Computed values

WMoHg2O8 (C2)
functional: PBEsol
mean high-frequency relative permittivity: 5.361
long-wavelength refractive index n∞ averaged over polarisation directions: 2.315

TiGeO4 (I-4m2)
functional: rev-vdW-DF2
mean atomic volume: 11.4 Å3/atom

MgTe (Fm-3m)
functional: r2SCAN+rVV10
mean atomic volume: 26.0 Å3/atom
lab value: MgTe (P63mc): volume = 32.42 Å³/atom (diffraction)

GaSrN (P4/nmm), -2% uniaxial strain along [100]
functional: r2SCAN
unit-cell parameter c: 7.758 Å
calculated density: 5.133 g/cc
⟨dNN⟩: 2.103 Å
minimum first-shell distance around N: 1.841 Å
longest center-to-vertex distance in the N coordination polyhedron: 1.841 Å
mean ε_trans: 0.422 %